Simulation summary

CrCuTe4 [P2/m, no. 10], (100) in-plane biaxial strain of +3% | HSE | magnetic moment per atom 0.51 μB/atom
Eu2FeH6 [Fm-3m, no. 225], under biaxial strain of +1% in the (001) plane, other dimensions fixed | PBEsol+SOC | magnetic moment per atom 1.55 μB/atom
Ti3Mg2 [R-3m, no. 166], (0001) in-plane biaxial strain of -1.6% | WC | magnetic moment per atom 0.38 μB/atom
SrCuO6I [P312, no. 149], ε_[1-100] = +1.5%, uniaxial | AM05 | magnetic moment per atom 0.00 μB/atom
Ba2V3O9 [P2_1, no. 4], (001) in-plane biaxial strain of -0.5% | r²SCAN | magnetic moment per atom 0.07 μB/atom
CrNiP [P-62m, no. 189] | GGA-PBEsol | magnetic moment per atom 0.37 μB/atom [measured: CrNiP (Pnma): saturation moment per atom = 0.272 μB (polycrystal, 4.2 K, SQUID magnetometry)]
MnPb [P2_13, no. 198] | HSE | magnetic moment per atom 2.13 μB/atom
AgCuNi2O4 [P-6m2, no. 187] | HSE03 | magnetic moment per atom 0.25 μB/atom
Gd3TiO [P-4m2], on the lattice of Gd3ZrO | r²SCAN | magnetic moment per atom 0.38 μB/atom
Ag2FeSnS4 [Fmm2] | HISS | magnetic moment per atom 0.00 μB/atom
TiVMo2O6 [R3], +3.6% biaxial strain in the (0001) plane, other dimensions held | r²SCAN+D3(BJ)-ATM (remark: doubtful: the cells may be in different spin or electronic states, so their differences needn't come from the stated change) | magnetic moment per atom 0.54 μB/atom
TiZrVSe6 [R3], on the lattice of TiZrSnSe6 | optB88-vdW | magnetic moment per atom 0.13 μB/atom
Cs2KCuF6 [Fm-3m, no. 225], (111) in-plane biaxial strain of -1.6% | GGA-PBEsol | magnetic moment per atom 0.20 μB/atom
Mo2Co3Cu [P-6m2, no. 187] | r²SCAN (remark: doubtful: two programs disagree under PBEsol) | magnetic moment per atom 0.68 μB/atom
TiN [P-6m2, no. 187] | r²SCAN (remark: doubtful) | magnetic moment per atom 0.37 μB/atom
Ti2V3S4Se6 [P3m1, no. 156], fixed Ti2Sn3S4Se6 cell | TASK | magnetic moment per atom 0.21 μB/atom